Crystal & Space group & Case & Functional & Remark & Result & measured \\
\hline
HgCd5S3Te3 & Pm & - & PBE+rVV10L & doubtful: it includes the strain energy of another functional's geometry & formation energy -0.4 eV/atom & - \\
(0001) SnMg3 surface & P6_3/mmc & 10.4 Å thick film & PBE & doubtful: it includes the strain energy of another functional's geometry & γ_surf 0.5 J/m² & - \\
InSbTe3 & R3m & ultrathin sheet, number of layers: 3 & optB88-vdW & - & calculated bandgap energy 0.0 eV & - \\
TiZrSi2 & Pmc2_1 & - & PET-MAD-S 1.6 (machine-learned potential) & - & incompressibility 134 GPa & - \\
GeSe2 (germanium diselenide) & P-3m1 & - & PBE+D3(BJ) & - & formation energy -0.2 eV/atom & GeSe2 (P21/c): formation enthalpy = -102 kJ/mol (by combustion calorimetry in fluorine) \\
Ge3Si & Pmn21 & - & PBEsol & - & formation energy 0.0 eV/atom & - \\
InTe (indium monotelluride) & R3m & - & LDA & doubtful: the gap is so narrow that the bands may be crossed or inverted & calculated bandgap energy 0.1 eV & InTe (I4/mcm): band gap = 0.22 eV (polycrystal, optical absorption) \\
TiZr2HfSe8 & P2/m & ultrathin sheet, 1 monolayer & r2SCAN+rVV10 & - & calculated direct gap E_g,dir 0.427 eV & - \\
TaSiC2 & - & (11-20) film, about 10 Å thick (on the ordered crystal's own axes) & PBEsol & - & workfunction 4.1 eV & - \\
In4PAs2Sb & Cmmm & - & LDA & - & near-Fermi-level density of states (DOS, window half-width ≈ 0.4 eV) 0.507 states/eV per atom & - \\
H4MnO2Cl2 & C2/m & - & PBEsol & not the ground state & largest atomic spin magnetic moment 4.357 μB & - \\
(11-20) GaInP2 surface & P3m1 & 10.0 Å thick film & PBEsol+D3 & - & ionization energy 5.3 eV & - \\
Ga2InAlS6 & R3 & - & GW (G0W0 from PBEsol) & - & calculated bandgap energy 2.0 eV & - \\
stishovite (silicon dioxide) & - & (110) slab, 14.8 Å thick film & HSE06@PBE & - & calculated bandgap energy 5.9 eV & bulk SiO2 (P42/mnm): optical gap = 8.75 eV (single crystal, 290 K, optical absorption threshold) \\
Bi4Te2Se & R-3m & neutral Bi-on-Te antisite, 28-atom supercell, referenced to the pure elements & r²SCAN & doubtful: it includes the strain energy of another functional's geometry & defect formation energy 0.7 eV & - \\
chalcopyrite CuAlSe2 & I-42d & Si substituting for Al, 1 in 8 & LDA & - & lattice parameter along the a axis 5.517 Å; c-axis length 10.95 Å; mean dopant-site bond length (CN = 4) 2.441 Å; per-atom volume change ΔV/V_0 0.481 % & - \\